Calculated properties

Q: What does MACE-MPA-0 (machine-learned potential) give for monoclinic Sr$_2$LaSbO$_6$ (space group C2/m)?
A: The formation energy is -2.8 eV/atom.

Task: estimate the r2SCAN result for rhombohedral LaPtCu$_2$ (space group R3m).
Answer: formation energy -0.5 eV/atom

Q: What does BLYP+SOC give for SrMgAg2Si2 (space group P-3m1) (remark: doubtful: it includes the strain energy of another functional's geometry)?
A: The formation energy is -0.2 eV/atom.

Q: What does vdW-DF2 give for orthorhombic Sb$_2$Ga$_3$BP$_6$ (space group Pmm2)?
A: The formation energy is 0.0 eV/atom.

Task: estimate the PBEsol result for tetragonal ordered Cd$_{0.25}$Zn$_{0.75}$O (space group P$\bar{4}$m2).
Answer: formation energy -1.3 eV/atom

When RhAl (Pm-3m) is measured, the formation enthalpy is -212.7 kJ/mol, or -1.102 eV/atom (powder, direct synthesis calorimetry).
Task: estimate the PBEsol result for CsCl-type RhAl.
Answer: formation energy -1.1 eV/atom

Task: estimate the MACE-MPA-0 (machine-learned potential) result for Nb3MoRu2 (space group P4/mmm).
Answer: formation energy -0.2 eV/atom

Q: What does r2SCAN+D3(BJ)-ATM give for rhombohedral Ba$_3$In$_4$O$_9$ (space group R3) (remark: doubtful: it includes the strain energy of another functional's geometry)?
A: The formation energy is -2.3 eV/atom.

Task: estimate the MACE-MPA-0 (machine-learned potential) result for tetragonal BeCdSe$_2$ (space group P$\bar{4}$m2).
Answer: formation energy -0.6 eV/atom

Task: estimate the PBEsol result for trigonal Ti$_6$Ga$_2$N (space group P$\bar{3}$m1).
Answer: formation energy -0.8 eV/atom

Q: What does RPA@r2SCAN give for Cr2Ru (space group Fd-3m)?
A: The formation energy is 0.1 eV/atom.

Task: estimate the WC result for monoclinic La$_3$YPd$_4$O$_{10}$ (space group Pm) (remark: doubtful: it includes the strain energy of another functional's geometry).
Answer: formation energy -2.2 eV/atom

Q: What does SevenNet-l3i5 (machine-learned potential) give for tetragonal NaTbO$_2$ (space group I4$_1$/amd)?
A: The formation energy is -2.8 eV/atom.

Task: estimate the AM05 result for orthorhombic Ca$_6$Pd$_2$SbAu$_3$ (space group Immm) (remark: doubtful: it includes the strain energy of another functional's geometry).
Answer: formation energy -0.7 eV/atom

Task: estimate the PBEsol result for tetragonal CaCuBN (space group P4/nmm).
Answer: formation energy -0.7 eV/atom

Task: estimate the r2SCAN result for rhombohedral Sn$_4$HgSeTe$_4$ (space group R3m).
Answer: formation energy -0.2 eV/atom

Task: estimate the r2SCAN+SOC result for Zn3Se2Te (space group P3m1).
Answer: formation energy -0.7 eV/atom

Task: estimate the PET-MAD-S 1.6 (machine-learned potential) result for tetragonal TaZn (space group P4/mmm).
Answer: formation energy -0.1 eV/atom

Task: estimate the MACE-MPA-0 (machine-learned potential) result for trigonal Zn$_2$Si (space group P$\bar{3}$m1) (remark: doubtful: it relaxed to a cell whose proportions differ from the given one's by over 8%).
Answer: formation energy 0.2 eV/atom

Task: estimate the GAM result for trigonal SrInO$_6$I (space group P312).
Answer: formation energy -1.2 eV/atom

Task: estimate the PET-OMat-S+D3(BJ) (machine-learned potential) result for orthorhombic Li$_3$ClI$_2$ (space group Imm2).
Answer: formation energy -1.6 eV/atom

Task: estimate the r2SCAN result for rhombohedral ordered In$_{0.4}$Ga$_{0.2}$Al$_{0.4}$As (space group R3m).
Answer: formation energy -0.5 eV/atom

Q: What does HSE06 give for tetragonal HfTaO$_4$ (space group I4$_1$md)?
A: The formation energy is -3.0 eV/atom.

Q: What does LDA give for tetragonal ordered SrGa$_{0.5}$Al$_{3.5}$ (space group P$\bar{4}$m2)?
A: The formation energy is -0.3 eV/atom.

Q: What does vdW-DF-C09 give for trigonal Ca$_3$YAl$_8$ (space group P3m1) (remark: doubtful: it includes the strain energy of another functional's geometry)?
A: The formation energy is -0.4 eV/atom.

Task: estimate the MS-PBEl result for trigonal Ru$_3$Si$_2$ (space group P$\bar{3}$m1).
Answer: formation energy -0.3 eV/atom

Q: What does PET-OMAD-S (machine-learned potential) give for tetragonal InZnGaAl$_2$ (space group I4mm)?
A: The formation energy is 0.1 eV/atom.

Task: estimate the PBEsol result for tetragonal Cs$_2$Na$_2$OI$_2$ (space group I4/mmm).
Answer: formation energy -1.4 eV/atom

Task: estimate the PBEsol result for rhombohedral PdPt$_2$Sb$_2$ (space group R$\bar{3}$m).
Answer: formation energy -0.4 eV/atom

Q: What does rMS-RPBEl give for SnGe7 (space group P-4m2)?
A: The formation energy is 0.0 eV/atom.

In the lab, W2C (P-3m1) shows a formation enthalpy of -26.4 kJ/mol (298 K).
Q: What does r2SCAN give for anti-CdI2-type W$_2$C?
A: The formation energy is 0.0 eV/atom.

Task: estimate the HSE06 result for rhombohedral NaScCuAgCl$_6$ (space group R3).
Answer: formation energy -1.6 eV/atom